Calculated properties

WCs6O4TeF2 (space group F-43m, no. 216); r2SCAN+rVV10; bulk modulus: 23 GPa
Bi2Se (space group P-3m1, no. 164); r2SCAN+rVV10; bulk modulus: 34 GPa
BiGdO3 (space group Ama2, no. 40); DFT-r2SCAN; bulk modulus: 57 GPa
PdO2 (space group Pnnm, no. 58); DFT-r2SCAN; bulk modulus: 208 GPa
TiTe (space group P6_3/mmc, no. 194); r2SCAN+rVV10; bulk modulus: 63 GPa
Ta11Ti9Ge8C16 (space group R-3m, no. 166); DFT-r2SCAN; bulk modulus: 218 GPa
Zr7NiTe14 (space group P-3, no. 147); DFT-r2SCAN; bulk modulus: 34 GPa
Ir2W (space group P2_1/m, no. 11); DFT-r2SCAN; bulk modulus: 369 GPa
VAg2LiS4 (space group I-4, no. 82); r2SCAN+rVV10; bulk modulus: 51 GPa
NiY2Lu (space group Pnma, no. 62); DFT-r2SCAN; bulk modulus: 54 GPa
ζ-V2O5 (space group C2/m, no. 12); r2SCAN+rVV10; bulk modulus: 70 GPa; vs measured: V2O5 (Pmmn): bulk modulus 50 GPa
Os2ThP2 (space group P4/nmm, no. 129); DFT-r2SCAN; bulk modulus: 223 GPa
BaCdTe2 (space group I4/mcm); r2SCAN+rVV10; bulk modulus: 38 GPa
SnCdAs2 (space group Pbam, no. 55); DFT-PBEsol; bulk modulus: 18 GPa
NiTe2 (space group P6_3/mmc, no. 194); DFT-r2SCAN; bulk modulus: 36 GPa; vs measured: NiTe2 (P-3m1): bulk modulus 53.3 GPa (synchrotron powder XRD at room temperature)
TiYLaLiO5Cl (space group P4/nmm, no. 129); r2SCAN+rVV10; bulk modulus: 103 GPa